Simulation summary

## 1T-hafnium disulfide, (0001) in-plane biaxial strain of +1%
LDA results
calculated band gap: 0.64 eV
experimental value: unstrained HfS2 (1T octahedral layered, P-3m1): band gap 1.96 eV

## PtSe4Zr (space group P-3m1)
PBE+D3(BJ) results
lowest optical phonon at the zone centre (negative if imaginary): 34.19 cm⁻¹